According to vdW-DF-cx, wurtzite indium phosphide has a bulk modulus of 63 GPa. When InP (zincblende, F-43m) is measured, the bulk modulus is 71.1 GPa (single crystal, 300 K, from measured elastic constants, ultrasonic wave velocities).
At the MEAM (force field) level, MnFeCo₆ in P4/mmm, tetragonal (under biaxial strain of -0.8% in the (110) plane) shows an energy relative to the unstrained cell of 1.542 meV/atom and a mean in-plane stress, positive in tension of -2.760 GPa.
According to PBEsol, cubic rhenium trioxide (under biaxial strain of +1% in the (110) plane) has a lowest optical phonon at the zone centre (negative if imaginary) of 344.4 cm⁻¹.
According to PBE, Ru2CoNiSi8 in R3m (at 8 GPa) has a volume of 13.5 Å³/atom.
According to PBE, ZrWFe2Si2 in Pm has a volume of 13.8 Å³/atom.
At the MACE-MPA-0 (machine-learned potential) level, WReS₃Te in P3m1, trigonal (remark: doubtful: it includes the strain energy of another functional's geometry) shows a formation energy of -0.32 eV/atom.
At the r²SCAN level, Cu2SnS3 in Cc (-2.4% biaxial strain in the (001) plane) shows a longest distance from Cu to its first shell of neighbours of 2.300 Å and a strain normal to the (001) plane of 1.892 %.
According to MACE-MPA-0 (machine-learned potential), Zr₂CN in R3̄m, rhombohedral has an energy relative to the P3m1 order of -14.95 meV/atom.
According to PBEsol, BaZn2F6 in P-3m1 (remark: doubtful) has a hole mass (harmonic mean over directions) of 7.001 m_e.
According to revTPSS, Sr₃HfZr₂O₉ in P4/mmm, tetragonal (+2% uniaxial deformation along [001]) has a hole mass (harmonic mean over directions) of 1.286 m_e, an energy relative to the unstrained cell of 4.920 meV/atom and a uniaxial stress, positive in tension of 5.735 GPa.
According to PBE, In₅PAs₂Sb₂ in R3m, rhombohedral (at p = 1 GPa) has a computed band gap of 0.00 eV.
According to PBEsol, SrLaGaO4 in I4mm (+1% uniaxial strain along [110]) has a hole mass (harmonic mean over directions) of 2.277 m_e, an energy relative to the unstrained cell of 0.664 meV/atom and a uniaxial stress, positive in tension of 1.782 GPa.
At the PBE+D3(BJ) level, AlVAs₂I₂ in Amm2, orthorhombic shows a lattice constant a of 12.19 Å, a lattice constant b of 3.837 Å, a lattice constant c of 6.441 Å, a density of 5.309 g/cm³, a mean distance to the nearest neighbour of 2.675 Å and a shortest distance from Al to its first shell of neighbours of 2.547 Å.
According to HSEsol, cubic perovskite cesium strontium fluoride has a computed band gap of 8.51 eV.
At the GW (G₀W₀@PBE) level, ReO3-type tungsten trioxide shows a computed smallest direct gap of 2.073 eV. When WO3 (P21/c) is measured, the smallest direct gap is 3.5 eV (direct optical gap, photoelectrochemical).
At the r²SCAN level, MnFe2Ni9 in P4/mmm (remark: doubtful: it includes the strain energy of another functional's geometry) shows a formation energy of -0.16 eV/atom.
At the PBE level, NiCuZn₂ in Pmmm, orthorhombic (under biaxial strain of +1.2% in the (010) plane) shows a lattice constant a of 2.730 Å, a lattice constant b of 3.360 Å, a lattice constant c of 5.499 Å, a density of 8.329 g/cm³, a mean distance to the nearest neighbour of 2.553 Å and a shortest distance from Cu to its first shell of neighbours of 2.588 Å.
At the PBEsol level, ferric oxide in R3̄c, rhombohedral (under biaxial strain of -3% in the (0001) plane) shows a strain normal to the (0001) plane of 3.773 %.
At the PBEsol level, Cu₂InGaO₄ in P3̄m1, trigonal (+1% uniaxial deformation along [0001]) shows a volume of 12.3 Å³/atom.
According to GFN1-xTB (tight binding), WMoS2Se2 in P3m1 has a computed band gap of 1.07 eV. Measurements on WMoS2Se2 (alloy, P63/mmc) find an optical gap of 1.74 eV (nanostructure, UV-Vis absorbance).
According to PBE, wurtzite zinc telluride (under biaxial strain of +1.6% in the (0001) plane) (remark: doubtful) has a static dielectric constant of 12.1. Experiment gives unstrained ZnTe (cubic, F-43m) a static permittivity of 9.7 (298 K).
According to PBEsol, Zn₄SnSiO₈ in C2/m, monoclinic has a density of 5.927 g/cm³, a mean distance to the nearest neighbour of 1.902 Å, a lattice constant a of 10.38 Å, a lattice constant b of 5.868 Å, a lattice constant c of 5.994 Å and a β of the conventional cell of 124.6 °.
According to PET-OMat-S+D3(BJ) (machine-learned potential), ordered Ge₀.₅Sn₂.₅N₄ in Pm, monoclinic has a formation energy of 0.12 eV/atom.
At the PBE level, ordered In₁.₅Al₀.₅O₃ in R3, rhombohedral (under biaxial strain of -0.8% in the (0001) plane) shows an electron effective mass of 0.20 m_e.